| Crystal | Space group | Case | Method | Remark | Result | experimental value |
|---|---|---|---|---|---|---|
| Ag2MgSiTe4 | I-42m | temperature: 300 | r2SCAN+rVV10 | - | lattice thermal conductivity along [001] at 300 K obtained by solving the BTE with r2SCAN force constants 0.72 W/m-K | - |
| Cs8Ag | I4/m | - | DFT-r2SCAN | - | max. atomic moment 0.04 μB; magnetisation μ0M 0.00 T; absolute value of the spin polarization at EF 0.00 % | - |
| Ti2CN | R-3m, rhombohedral | - | r2SCAN, for the best-conducting or the mean polarisation | above a zero of ε1 at 1.71 eV that is too damped to count | energy of the first plasmon for the polarisation of highest conductivity or averaged over polarisations 12.21 eV | - |
| Na3Li2SrNbNiAs4 | P1 | - | DFT-r2SCAN | - | magnetization M 0.0 μB per atom | - |
| Cu5Ta3O10 | C2/m | - | Meep, on r2SCAN+U with the gap of HSE06 | - | wire-grid polarisation extinction ratio for 193 nm light 28.2 dB; wire-grid transmittance T at λ = 193 nm 28 % | - |
| CaV4O11 | Cmcm, orthorhombic | (010)-oriented surface | DFT-r2SCAN | - | valence band maximum below the vacuum level 8.7 eV | - |
| SrAs2O6 | P-31m, trigonal | - | DFT-HSE06 | - | calculated smallest direct band-gap energy Eg,dir 5.87 eV | - |
| Mg2ZnF6 | Cmmm, orthorhombic | - | DD-r2SCANH with spin-orbit coupling | - | bandgap difference (lowest direct − fundamental, DD-r2SCANH) 0.40 eV | - |
| Sc3Sb2Te | Immm, orthorhombic | - | r2SCAN+rVV10 | - | K0 71 GPa | - |
| Fe2Ga3N5 | C2, monoclinic | - | DFT-r2SCAN | - | calculated smallest direct band-gap energy Eg,dir 1.78 eV | - |
| α-MnS | Fm-3m | - | HSE06, on the structure from r2SCAN+rVV10 | - | ε∞ 7.09 | electronic permittivity 6.8 (powder, analysis of reststrahlen reflectance) |
| CdAl30SiSb32 | P-42m, tetragonal | - | r2SCAN+rVV10 | - | orientationally averaged coefficient of linear thermal expansion αL at 300 K from fully quasiharmonic r²SCAN calculations 4.4 ×10⁻⁶ K⁻¹; proportion of the positive part of the thermal expansion coefficient α at 300 K cancelled by phonons with Grüneisen parameter γ < 0, from r2SCAN with van der Waals corrections 32 % | - |
| SrPd2Al2 | I4/mmm, tetragonal | wavelength: 633, thickness: 10 | DFT-PBEsol | - | b* (yellowness/blueness) 25; C* 26; flat-surface absorptance averaged over the solar spectrum 26 %; daylight transmittance at a film thickness of 10 nm 54 %; photon-energy span of the hyperbolic band 0.00 eV; ΔR between polarizations at 633 nm 4 points | - |
| Bi2BeO4 | Fddd, orthorhombic | - | B3LYP | - | calculated smallest direct band-gap energy Eg,dir 3.26 eV; calculated band gap with SOC 2.81 eV; ρ 8.26 g/cm³; formation energy with respect to competing phases 144 meV/atom | - |
| Cs2K4Pd3C6 | C2221, orthorhombic | - | DFT-r2SCAN | - | ρ 3.48 g/cm³; formation energy with respect to competing phases 25 meV/atom; cohesive energy 4.22 eV atom⁻¹ | - |
| SrCd3O4 | R-3m | - | DFT-HSE06 | - | calculated E_gap 1.8 eV | - |
| In2AlSb3 | I-4m2, tetragonal | - | r2SCAN+rVV10 | - | formation energy -0.2 eV atom⁻¹ | - |
| KLaMn2O6 | Fm-3m, cubic | - | r2SCAN+U | - | G-modulus 127 GPa; modulus of elasticity 313 GPa | - |
| TlAu3S2 | P-3m1, trigonal | - | DFT-PBEsol | - | ρ 9.76 g/cm³; formation energy with respect to competing phases 80 meV/atom | - |
| CaMg4SnBi2 | P63/mmc, hexagonal | - | DFT-HSE06 | - | calculated E_gap 0.6 eV | - |
| HfTaCo | P4/mbm | - | DFT-r2SCAN | - | G-modulus 38 GPa; modulus of elasticity 107 GPa | - |
| Li3BaYMg2Sb4 | P3m1, trigonal | temperature: 600, bands: hse06, carriers: electrons, doping: 19 | perturbation theory (r2SCAN) | - | electronic contribution to the dielectric constant as entered in AMSET 10.5 | - |
| Ba8Pb2Sn3Sb3O24 | Pm-3m, cubic | (100)-oriented surface | DFT-r2SCAN | - | surface energy per unit area 1.0 J m-2 | - |
| Sc2GaAl5 | Pmmm, orthorhombic | - | DFT-r2SCAN | - | G-modulus 77 GPa; modulus of elasticity 181 GPa | - |